First-principles data

## ReNb4Ta4 (space group C2/m), spin-orbit: if heavy
Ziman's formula (on r2SCAN's electron-phonon coupling, with PBEsol's spin-orbit correction) results
r2SCAN phonon-limited temperature coefficient of resistivity α at room temperature with any correction for spin-orbit coupling: 0.361 % per K

## WPb2O5 (space group C2/m)
a fit to the RPA's screening (on r2SCAN's bands) results
inverse screening length: 1.27 Å⁻¹

## WSi (space group P213)
r2SCAN, from the optical spectrum results
plasma frequency ω_p of the free electrons: 4.12 eV

## Li6Si2O7 (space group P-421m)
DFT (r2SCAN) results
calculated density: 2.44 g/cm³
energy relative to competing phases: 16 meV per atom
cohesive energy: 5.19 eV per atom

## SrO (space group Pm-3m)
PBE0 results
magnetic moment: 0.00 μ_B/atom

## Ta2Sr2O7 (space group Fd-3m)
DFT (r2SCAN) results
mean atomic volume: 13.7 Å3/atom
experimental value: Ta2Sr2O7 (Cmc21): volume 13.84 Å³/atom (diffraction)

## MoBa3O6 (space group P21/c)
DFT (r2SCAN) results
bulk modulus B: 103 GPa

## ZnNa2SiO4 (space group Pc)
hybrid DFT (HSE06) results
E_form: -2.23 eV per atom

## LaSBr (space group Pbca)
HSE06+D3 results
E_form: -2.42 eV per atom

## Lu3Al (space group P63/mmc), (10-11) surface
DFT (r2SCAN) results
workfunction: 3.31 eV

## Nb2Se3 (space group P21/m)
r2SCAN, with independent particles results
k_film(365 nm): 1.75
film RI at 365 nm: 3.04

## Rb6Si10O23 (space group Amm2), (100) surface
DFT (r2SCAN) results
ionisation energy: 5.03 eV